LDA run on NaN3 (space group R-3m), at 2.5 GPa finished: computed smallest direct gap = 4.193 eV
PBE+D3(BJ) run on cadmium sulfide (space group #194) finished: transverse speed of sound in a polycrystal = 1.614 km/s, elastic Debye temperature = 198.6 K; vs expt.: CdS (hexagonal, point group 6mm, P63mc): transverse speed of sound 1800 m/s (single crystal, shear mode); CdS (wurtzite, P63mc): Debye temperature 219 K (0 K)
PBEsol run on ordered Mg₀.₅Zn₀.₅Te (space group #186) finished: formation energy = -0.59 eV/atom
PBE run on NbSiC₂ (space group #156) (remark: doubtful: the average over energy may be far from the value at the Fermi level itself, and can even change the other way) finished: density of states within about 0.2 eV of the Fermi level = 0.383 states/eV per atom
PBEsol run on Al₃PN₂ (space group #36) finished: bulk modulus = 152 GPa
PBEsol run on marcasite-type iron diselenide (space group #58), +2.4% biaxial strain in the (100) plane finished: volume = 16.4 Å³/atom; vs expt.: unstrained FeSe2 (Pnnm): volume 16.52 Å³/atom (198 K, diffraction)
EAM (force field) run on fcc aluminum, +1.5% biaxial strain in the (001) plane, other dimensions held finished: energy relative to the unstrained cell = 4.018 meV/atom, mean in-plane stress, positive in tension = 2.528 GPa
LDA run on RbBiS₂ (space group #166) finished: volume = 27.5 Å³/atom
HSE06 run on rhombohedral barium titanate (space group #160) finished: computed band gap = 3.65 eV; vs expt.: BaTiO3 (tetragonal, P4mm): band gap 3.3 eV
r²SCAN+rVV10 run on B₂NP (space group #38), -1.5% uniaxial strain along [100] finished: energy relative to the unstrained cell = 3.584 meV/atom, uniaxial stress, positive in tension = -7.216 GPa
HSE06@PBE run on ordered Mg₀.₅Hg₀.₅S (space group #115), -2% biaxial strain in the (001) plane finished: computed band gap = 2.13 eV
PBEsol run on breithauptite (nickel antimonide) (space group #194), +1.5% uniaxial strain along [0001] finished: computed band gap = 0.00 eV